Experimentally, unstrained TiSi (Pnma) has a density of 4.21 g/cm³ (X-ray). Calculations on TiSi (space group Cmmm) (+2.25% (001) biaxial strain) with GGA-PBEsol yield a lattice constant a of 3.713 Å, a lattice constant b of 4.198 Å, a lattice constant c of 3.720 Å, a density of 4.350 g/cm³, a mean distance to the nearest neighbour of 2.628 Å and a shortest distance from Ti to its first shell of neighbours of 2.628 Å.
When BaTiO3 (Amm2) is measured, the volume is 12.85 Å³/atom (diffraction). Calculations on orthorhombic perovskite BaTiO₃ with rSCAN yield a volume of 13 Å³/atom.
With r2SCAN meta-GGA, we obtain for LaFe₂Si₂ (space group I4/mmm) a density of states within about 0.2 eV of the Fermi level of 0.636 states/eV per atom.
Calculations on GaAl₂As₃ (space group P3m1) with HSE06@PBE yield a calculated band gap of 1.9 eV.
Calculations on Si₂CGe (space group Pmn2₁) with GGA-PBEsol yield a density of states within about 0.2 eV of the Fermi level of 0.173 states/eV per atom.
With GGA-PBEsol, we obtain for Al4PAs2Sb (space group Pmm2) (+2.4% uniaxial strain along [100]) a longest distance from Sb to its first shell of neighbours of 2.645 Å and a mean transverse strain of -0.638 %.
With MACE-MPA-0 (machine-learned potential), we obtain for HfZrNb2O8 (space group P2) (remark: without LO-TO splitting) a top optical phonon of 634 cm-1.
Experimentally, unstrained KF (Fm-3m) has a static permittivity of 5.46 (tabulated). With GGA-PBEsol, we obtain for KF (space group Fm-3m) (+1.5% uniaxial strain along [111]) a static permittivity of 6.
Calculations on Cu (space group Im3̄m) (9 GPa) with DFT-LDA yield a density of states within about 0.2 eV of the Fermi level of 0.284 states/eV per atom, a mean Fermi velocity of 11.40 10⁵ m/s and an enthalpy relative to the hcp structure of 31.62 meV/atom.
Experiment gives GaTe (monoclinic, C2/m) a density of 5.44 g/cm³. Calculations on ε-GaTe with PBE+D3(BJ) yield a density of 5.495 g/cm³, a mean distance to the nearest neighbour of 2.560 Å, a lattice constant a of 4.082 Å, a lattice constant c of 16.53 Å and a mean distance from the Te site to its 3 nearest neighbours of 2.681 Å.
With DFT-LDA, we obtain for Pb3S2Te (space group I4/mmm) (-1% uniaxial strain along [001]) a mean transverse strain of 0.077 %.
Calculations on FeNiO₂ (space group C2/m) (uniaxially strained by +1% along [010]) with PBE+U yield a net moment of 0.0 μB/atom.